Computed values

RbInIBr [P4/mmm] by DFT-HSE06 → calculated minimum direct band gap 2.27 eV, calculated E_g^SOC 2.22 eV, calculated direct band gap with SOC 2.22 eV
Na3TbTm2Te6 [C2/m] by r2SCAN+rVV10 → ΔE(VB1–VB2) 0.00 eV
Nb2Ni2Sn [Cmmm] by DFT-r2SCAN → ħω_p (intraband, unscreened) 4.23 eV, unscreened plasma energy (minimum over polarisation directions) 3.24 eV, lowest plasmon frequency 17.47 eV, solar absorptance α_s (opaque) 42 %, visible light transmission (VLT) through a 10 nm film 16 %, width of the photon-energy range with hyperbolic dispersion 0.00 eV
BaCaCuO3 [C2/m] by r2SCAN+U → calculated minimum direct band gap 1.71 eV
ScAu [Pnma] by DFT-r2SCAN → ε″ (interband, 0.5 eV) 67, ε″ (interband, 0.75 eV) 46, ε″ (interband, 1 eV) 32, ε″ (interband, 1.25 eV) 25, ε″ (interband, 1.5 eV) 20, ε″ (interband, 2 eV) 14
MnSbO [P4/nmm] by r2SCAN+rVV10 → plasma frequency ω_p 4.72 eV, r.m.s. Fermi speed 7.70 ×10⁵ m/s, ρ_0λ product 18.9 ×10⁻¹⁶ Ω m², lowest plasma frequency ω_p 0.20 eV, largest intraband plasma frequency 5.78 eV, resistivity × MFP along the best axis 12.6 ×10⁻¹⁶ Ω m²
RuOsSb4 [P2/m] by DFT-r2SCAN → r2SCAN band gap without spin-orbit coupling 0.27 eV
C16H13NO5S2Se [P21] by r2SCAN+rVV10 → mean Bader atomic volume of carbon 10.4 Å3, mean Bader atomic volume of hydrogen 5.7 Å3, mean Bader atomic volume of oxygen 16.5 Å3, mean Bader atomic volume of nitrogen 10.6 Å3, mean Bader atomic volume of selenium 23.6 Å3, mean Bader atomic volume of sulfur 13.5 Å3
Y2AuO4 [I4/mmm] by DFT-r2SCAN → elastic tensor component C11 343 GPa, elastic tensor component C12 192 GPa, elastic tensor component C13 40.7 GPa, elastic tensor component C33 211 GPa, elastic tensor component C44 -0.8 GPa, elastic tensor component C66 104 GPa
TiFe3C [Pm-3m] by DFT-r2SCAN → D(E_F) 0.45 per eV per atom
C32H16Cl2GeN8 [P-1] by r2SCAN+rVV10 → mean Bader atomic volume of germanium 7.2 Å3, mean Bader atomic volume of carbon 9.6 Å3, mean Bader atomic volume of nitrogen 14.7 Å3, mean Bader atomic volume of hydrogen 6.7 Å3, mean Bader atomic volume of chlorine 34.1 Å3
Y2TiGaN [P4/mmm] by DFT-r2SCAN → average QTAIM charge of Y 1.56 e, average QTAIM charge of Ti 0.89 e, average QTAIM charge of Ga -1.97 e, average QTAIM charge of N -2.04 e
Cs4OBrF [P2_1/m] by r2SCAN+rVV10 → formation energy -1.9 eV per atom
AgPtGaO4 [Imma] by DFT-r2SCAN → incompressibility 163 GPa
Na2Al(OH)4Cl [P4/nmm] by DFT-r2SCAN → mean Bader atomic volume of sodium 8.9 Å3, mean Bader atomic volume of aluminum 3.6 Å3, mean Bader atomic volume of oxygen 19.3 Å3, mean Bader atomic volume of hydrogen 2.2 Å3, mean Bader atomic volume of chlorine 33.3 Å3
In2Ga8Al [P4/mmm] by DFT-r2SCAN → ħω_p (intraband, unscreened) 7.92 eV, unscreened plasma energy (minimum over polarisation directions) 6.80 eV, lowest plasmon frequency 13.11 eV, −Re(ε)/Im(ε) at a wavelength of 633 nm 1.3, solar absorptance α_s (opaque) 14 %, visible light transmission (VLT) through a 10 nm film 11 %
BaCaO2 [Pnma] by DFT-r2SCAN → unsigned quadrupole coupling constant (QCC) of Ca 2.43 MHz, maximum calcium nuclear quadrupole resonance (NQR) frequency 0.496 MHz
ZrRu4Al3 [P4/mmm] by DFT-r2SCAN → average QTAIM charge of Zr 1.59 e, average QTAIM charge of Ru -1.80 e, average QTAIM charge of Al 1.87 e
Li2TlYBr6 [R3] by r2SCAN+rVV10 → ΔE(VB1–VB2) 0.61 eV
CH14CoN11O7 [I4_1md] by r2SCAN+rVV10 → average volume per atom 8 Å³/atom; vs expt.: volume 8.76 Å³/atom (133 K, diffraction)
MnPd15Zn4 [P4/mmm] by DFT-r2SCAN → net magnetic moment μ 0.3 μB per atom
Fe2ZrIn [Pmma] by DFT-r2SCAN → n(Fe 3d) per atom summed over filled states 6.8, occupied Fe 3d band center relative to the Fermi level -2.51 eV, n(Zr 4d) per atom summed over filled states 3.1, occupied Zr 4d band center relative to the Fermi level -2.12 eV, n(In 5s) per atom summed over filled states 1.2, occupied In 5s band center relative to the Fermi level -6.38 eV
Sc4Rh2Zn [R-3m] by DFT-r2SCAN → dip position in the reflection spectrum 440 nm, R at the reflectance dip 38 %
Ni2Ta9Se6 [P-62m] by DFT-r2SCAN → CIELAB lightness L* 72, CIELAB a* (+ red, − green) -2, b* 2, CIELAB chroma C* 3